Simulation summary

In experiments on RbAlO2 (Fd-3m), the volume is 15.47 Å³/atom (diffraction). DFT-PBE gives cubic rubidium aluminum oxide RbAlO₂ (Fd-3m) a volume of 16.7 Å³ per atom.
DFT-PBE predicts that a 2D sheet of SnNiO₂Cl₂ (+0.75% uniaxial strain along a shortest lattice vector) (remark: doubtful: the k-mesh, or the interpolation on it, may be too coarse) has a magnetic moment of 0.34 μB per atom.
DFT-PBEsol gives tetragonal hafnium nickel silicide HfNiSi₂ (P4/mmm) a density of 8.777 g/cm³, a mean distance to the nearest neighbour of 2.678 Å, a lattice constant a of 3.874 Å, a lattice constant c of 3.698 Å and a mean distance from the Hf site to its 12 nearest neighbours of 2.698 Å.
PBE+D3(BJ) predicts that hexagonal aluminum tantalum selenide AlTaSe₄ (P-6m2) (on the lattice of AlTaS4) has a theoretical band gap of 0.00 eV.
DFT (LDA) predicts that trigonal intermetallic Au₃InSn₄ (P-3m1) (-1.5% biaxial strain in the (11-20) plane) has a density of states within about 0.4 eV of the Fermi level of 0.405 states/eV per atom, an energy relative to the unstrained cell of 2.063 meV/atom and a mean in-plane stress, positive in tension of -0.933 GPa.
Measurements on NbMnSi (P-62m) find a volume of 14.07 Å³/atom (diffraction). DFT-PBEsol predicts that NbMnSi (P-62m) has a volume of 13.4 Å³ per atom.
rev-vdW-DF2 gives Sn4AsF4Cl (Cm) an electron effective mass of 0.62 electron masses.
When Al2ZnO4 (Fd-3m) is measured, the shear modulus is 95.1 GPa (gahnite, Voigt-Reuss-Hill average, Brillouin scattering), the Young's modulus is 242 GPa (spinel, ceramic, fully dense), the C11 is 295 GPa (spinel, single crystal, 298 K, Brillouin scattering), the C12 is 163 GPa (spinel, single crystal, 298 K, Brillouin scattering) and the C44 is 139 GPa (spinel, single crystal, 298 K, Brillouin scattering). CHGNet 0.3.0 (machine-learned potential) predicts that gahnite (Al₂ZnO₄) has a shear modulus (Hill average) of 68.64 GPa, a Young's modulus (Hill average) of 183.1 GPa, an elastic constant C11 of 239.5 GPa, an elastic constant C12 of 155.5 GPa, an elastic constant C44 of 95.39 GPa and a Poisson's ratio (Hill average) of 0.334.